Computed values

## Bi2Sb2S3Te3 [Cm, No. 8]
PBE+D3(BJ) results
formation energy per atom: -0.27 eV per atom

## SnGe7 [P-43m, No. 215]
PBE results
density of states within about 0.2 eV of the Fermi energy: 0.048 states/eV per atom
Voigt–Reuss–Hill shear modulus: 38.56 GPa
Hill Young's modulus EH: 93.58 GPa
stiffness matrix element C11: 92.63 GPa
stiffness matrix element C12: 35.34 GPa
stiffness matrix element C44: 47.05 GPa

## B2 MgLi [Pm-3m]
optB88-vdW results
computed energy gap: 0.00 eV

## Ga4PAsSb2 [P3m1, No. 156]
PET-MAD-S 1.6 (machine-learned potential) results
compression modulus: 58 GPa

## MgSnO2 [P4mm]
r²SCAN+D3(BJ) results
remark: doubtful
directionally averaged hole effective mass (harmonic mean): 2.820 m₀

## wurtzite ZnS
AM05 results
compression modulus: 75 GPa
experiment: bulk modulus = 80 GPa (energy-dispersive x-ray diffraction in a diamond anvil cell)

## cubic SrTiO3 [Pm-3m, No. 221]
PBEsol results
formation energy per atom: -3.26 eV per atom
experiment: formation enthalpy = -398.9 kcal/mol, or -3.46 eV/atom

## CdZnSe2 [R3m, No. 160]
PBEsol results
average volume per atom: 25.3 A^3/atom

## HgGe2SnTe5 [P3m1, No. 156]
optB88-vdW results
density of states within about 0.2 eV of the Fermi energy: 0.679 states/eV per atom

## MgY2NiAg [Cmmm, No. 65], (100) plane strained biaxially by +4.5%, remaining dimensions unchanged
PBEsol results
computed energy gap: 0.00 eV

## YIn2N3 [P-3m1]
revPBE results
formation energy per atom: -0.42 eV per atom

## Sc2PbS4 [Pnma, No. 62], +2% strain applied along the [001] axis
PBE results
computed energy gap: 1.70 eV

## GaSn3 [Fm-3m, No. 225], pressure: 3 GPa
PBEsol results
computed energy gap: 0.00 eV

## CdO [Fm-3m, No. 225]
PBE+D3 results
compression modulus: 125 GPa
experiment: bulk modulus = 148 GPa (monteponite, isothermal)

## LaIr3GeSi [P6/mmm, No. 191], -1.5% biaxial strain parallel to (0001)
PET-OMat-S (machine-learned potential) results
E_strain: 8.205 meV atom⁻¹
average in-plane stress (tensile positive): -5.114 GPa

## B1 TaC
SCAN results
density of states within about 0.2 eV of the Fermi energy: 0.300 states/eV per atom
⟨vF⟩: 10.05 10⁵ m/s
Voigt–Reuss–Hill shear modulus: 231.1 GPa
Hill Young's modulus EH: 568.1 GPa
stiffness matrix element C11: 766.9 GPa
stiffness matrix element C12: 140.7 GPa
experiment: shear modulus = 220 GPa (B1, 300 K), Young's modulus = 540 GPa, C11 = 550 GPa (B1, single crystal, neutron data), C12 = 150 GPa (B1, single crystal, neutron data)